Compound & Space group & System & experimental value & Method & Remark & Result \\
\hline
Pd-Ni compound PdNi$_2$ & P6$_3$/mmc, hexagonal & - & - & MEAM (force field) & - & bulk modulus 175 GPa \\
Nb1 O1 Te1 & - & 2D sheet, constrained to the NbOSe lattice & - & PW91 & doubtful & work function 4.25 eV \\
As2 Ga1 In2 Sb1 & I4mm, tetragonal & - & - & DFT (PBE) & - & lattice constant a 4.124 Å; lattice constant c 17.22 Å; density 6.476 g/cm³; mean distance to the nearest neighbour 2.771 Å \\
Fe3 Li2 O8 Te1 & P6$_3$mc, hexagonal & ε$_{biax}$ = +4.5% in the (0001) plane, all other strains zero & - & DFT (PBEsol) & - & magnetic moment 0.99 μB per atom \\
t-zirconium(IV) oxide & - & uniaxial strain ∥ [001]: -1.2% & ZrO2 (tetragonal, P42/nmc): smallest direct gap 5.87 eV (film, nanostructure, 5 nm layers in Al2O3 nanolaminate, Al2O3 absorption subtracted, optical transmission and reflection) & HSE06@PBE & - & calculated smallest direct gap 6.076 eV \\
Al2 P1 Sb1 & P3m1, trigonal & uniaxial strain ∥ [11$\bar{2}$0]: -0.5% & - & MS2 & - & hole mass (harmonic mean over directions) 0.301 m_e \\
B2 AuZn & - & - & volume 16.23 Å³/atom (diffraction) & DFT (PBE) & - & volume 16.1 Å³ per atom \\
Al1 Ga1 N1 P1 & Pm, monoclinic & - & - & DFT (PBE) & - & volume 15.7 Å³ per atom \\
magnesium mercury selenide (MgHg$_3$Se$_4$) & Pm, monoclinic & - & - & MACE-MPA-0 (machine-learned potential) & - & bulk modulus 40 GPa \\
h-boron nitride & - & - & BN (hexagonal (h-BN), P63/mmc): smallest direct gap 6.45 eV (film, doped, 300 K, photocurrent excitation spectroscopy) & HSE06 hybrid DFT & - & calculated smallest direct gap 4.860 eV \\
hafnium zirconium titanium oxide (HfZrTi$_2$O$_8$) & P2, monoclinic & uniaxial strain ∥ [010]: +1% & - & r2SCAN meta-GGA & - & hole mass (harmonic mean over directions) 1.643 m_e \\
gamma-phosphorus(V) nitride & - & under biaxial strain of -1.2% in the (001) plane & unstrained P3N5 (Imm2): volume 9.25 Å³/atom (diffraction) & DFT (PBEsol) & - & volume 9.1 Å³ per atom \\
SiGeC2 & P-6m2 & -0.75% biaxial strain in the (10-10) plane & - & GFN1-xTB (tight binding) & - & volume 18.0 Å³ per atom \\
Ta-W-Mo-Al compound Ta$_2$WMoAl$_{12}$ & Pmmm, orthorhombic & - & - & PET-OMAD-S (machine-learned potential) & without LO-TO splitting & highest zone-center phonon 369 cm⁻¹ \\
Hf5NbN6 & P-3m1 & +1% biaxial strain in the (0001) plane & - & WC & - & density of states within about 0.4 eV of the Fermi level 0.322 states/eV per atom \\
Al2 B3 Ga1 Sb6 & P3m1, trigonal & - & - & DFT (PBEsol) & - & elastic constant C44 31.79 GPa; Poisson's ratio (Hill average) 0.273; Vickers hardness (empirical estimate) 5.467 GPa; longitudinal speed of sound in a polycrystal 4.662 km/s; transverse speed of sound in a polycrystal 2.607 km/s; elastic Debye temperature 303.7 K \\